We ran r²SCAN on rhombohedral NiCoGe2Si2 (R-3m, No. 166) and found that its electronic DOS in a window of about ±0.2 eV centered on the Fermi energy is 0.180 states/eV per atom.

We ran HSE06@PBE on orthorhombic Al2GaN3 (Cmc21, No. 36) (-1.6% biaxial strain in the (001) plane) and found that its calculated lowest direct bandgap is 4.833 eV. Measurements on Al2GaN3 (alloy, P63mc) find a band gap of 4.87 eV (film, optical transmittance and reflectance).

We ran SevenNet-0 (machine-learned potential) on monoclinic TiCaSiO5 (C2/c, No. 15) and found that its cell volume per atom is 11.9 Å³/atom. When it is measured, the volume is 11.43 Å³/atom (diffraction).

When hexagonal ordered ReS1.5Se0.5 (P-6m2, No. 187) is calculated with PBE+D3(BJ), the crystallographic density Dx is 8.731 g/cc, the mean distance to the closest neighbouring atom is 2.417 Å, the unit cell dimension a is 3.139 Å, the cell parameter along the c axis is 24.40 Å and the ⟨dNN⟩ (Re site, 6-fold coordination) is 2.436 Å.

We ran SevenNet-l3i5 (machine-learned potential) on tetragonal TiZrCa2O6 (P4/mmm, No. 123) and found that its C44 is 69.11 GPa.

We ran HSE06@PBE on a two-dimensional (2D) nanosheet of Sb2Se2Te (+1.5% biaxial strain in its plane) and found that its IP is 5.82 eV.

We ran GGA-PBE on monoclinic Al2B3N3P2 (Cm, No. 8) (at 20 GPa) and found that its cell volume per atom is 9.3 Å³/atom.

When tetragonal Ga2AsBi (P-4m2, No. 115) (at 2 GPa) is calculated with DFT-LDA, the electronic DOS in a window of about ±0.2 eV centered on the Fermi energy is 0.391 states/eV per atom and the mean carrier speed at the Fermi energy is 10.61 10⁵ m/s.

When orthorhombic Sn2TiGeO8 (Cmm2, No. 35) is calculated with DFT-LDA, the enthalpy of formation is -2.34 eV/atom.

When trigonal Ni3PdSi2 (P-3m1, No. 164) is calculated with LAK, the calculated band-gap energy is 0.00 eV.

When rhombohedral Al2ScLaO6 (R32, No. 155) is calculated with HSE, the calculated lowest direct bandgap is 5.524 eV.

When InAlP2 (P-4m2) (-2% uniaxial strain along [001]) is calculated with GGA-PBEsol, the cell volume per atom is 22.6 Å³/atom.